Computed values

Formula; Symmetry; experiment; Functional; Remark; Result
cubic Tl2TiCl6; Fm-3m; -; HSE06; -; "calculated smallest direct band-gap energy Eg,dir 3.23 eV; calculated Eg^SOC 2.97 eV; calculated smallest same-k valence-to-conduction gap with SOC 3.22 eV"
C14H11NO2; P-1; -; HSE06; -; "calculated smallest direct band-gap energy Eg,dir 3.50 eV; calculated Eg^SOC 3.43 eV"
tetragonal YbAl2Cl8; I41/acd; -; r2SCAN+rVV10; -; "calculated smallest direct band-gap energy Eg,dir 1.52 eV; calculated Eg^SOC 0.95 eV"
monoclinic Sr2RhHfO6; C2/m; -; HSE06; -; calculated smallest direct band-gap energy Eg,dir 1.49 eV
Rb2Er2PaTe6; C2/m; -; r2SCAN+rVV10; 4f levels left out; calculated smallest direct band-gap energy Eg,dir 0.84 eV
monoclinic ZnPtF5; C2/c; -; HSE06; -; calculated smallest direct band-gap energy Eg,dir 2.90 eV
monoclinic Fr2Li2P2S6; C2/m; -; HSE06; -; "calculated smallest direct band-gap energy Eg,dir 3.89 eV; calculated Eg^SOC 3.68 eV; calculated smallest same-k valence-to-conduction gap with SOC 3.89 eV"
orthorhombic SbO2; Pna21; band gap 3.26 eV (powder, UV-vis absorption at room temperature); HSE06; -; "calculated smallest direct band-gap energy Eg,dir 3.32 eV; calculated Eg^SOC 3.28 eV; calculated smallest same-k valence-to-conduction gap with SOC 3.31 eV"
Li2PbMgO4; I-4m2; -; HSE06; -; "calculated smallest direct band-gap energy Eg,dir 3.11 eV; calculated Eg^SOC 2.53 eV; calculated smallest same-k valence-to-conduction gap with SOC 3.13 eV"
monoclinic Tb3Si2S8I; C2/c; -; r²SCAN; 4f levels left out; "calculated smallest direct band-gap energy Eg,dir 2.85 eV; calculated Eg^SOC 2.75 eV; calculated smallest same-k valence-to-conduction gap with SOC 2.75 eV"
Ba2PbCeO6; R-3; -; HSE06; -; "calculated smallest direct band-gap energy Eg,dir 3.69 eV; calculated Eg^SOC 3.57 eV; calculated smallest same-k valence-to-conduction gap with SOC 3.57 eV"
Sr3Mn2TaO9; P-3m1; -; HSE06; -; "calculated smallest direct band-gap energy Eg,dir 1.71 eV; calculated Eg^SOC 1.69 eV"
rhombohedral Na2BaMnI6; R3; -; r2SCAN+U+rVV10; -; "calculated smallest direct band-gap energy Eg,dir 3.78 eV; calculated Eg^SOC 3.48 eV"
cubic Cs2PbZnBr6; Fm-3m; -; HSE06; -; "calculated smallest direct band-gap energy Eg,dir 3.43 eV; calculated Eg^SOC 2.37 eV; calculated smallest same-k valence-to-conduction gap with SOC 3.18 eV"
tetragonal Al4CON2; I-42m; -; HSE06; -; "calculated smallest direct band-gap energy Eg,dir 3.59 eV; calculated Eg^SOC 3.02 eV"
orthorhombic C2H6ClN5; P212121; -; HSE06; -; "calculated smallest direct band-gap energy Eg,dir 5.78 eV; calculated Eg^SOC 5.73 eV"
monoclinic K2YBiTe4; P2/m; -; HSE06; -; "calculated smallest direct band-gap energy Eg,dir 2.26 eV; calculated Eg^SOC 1.51 eV; calculated smallest same-k valence-to-conduction gap with SOC 1.51 eV"
orthorhombic CsTlZnF6; Imma; -; HSE06; -; "calculated smallest direct band-gap energy Eg,dir 3.68 eV; calculated Eg^SOC 3.69 eV; calculated smallest same-k valence-to-conduction gap with SOC 3.69 eV"
rhombohedral PbNi(SeO4)2; R-3; -; HSE06; -; "calculated smallest direct band-gap energy Eg,dir 5.11 eV; calculated Eg^SOC 4.64 eV"
gaspéite (NiCO3); -; -; r2SCAN+U; -; calculated smallest direct band-gap energy Eg,dir 4.13 eV
Fr2U2S5; Cmce; -; HSE06; -; calculated smallest direct band-gap energy Eg,dir 1.97 eV
Y2CrO6; I-42m; -; r²SCAN; -; calculated smallest direct band-gap energy Eg,dir 2.87 eV
SrCeVO4; I4mm; -; HSE06; -; calculated smallest direct band-gap energy Eg,dir 1.90 eV
monoclinic NaGaNpO5; C2/c; -; r²SCAN; -; "calculated smallest direct band-gap energy Eg,dir 1.91 eV; calculated Eg^SOC 1.63 eV"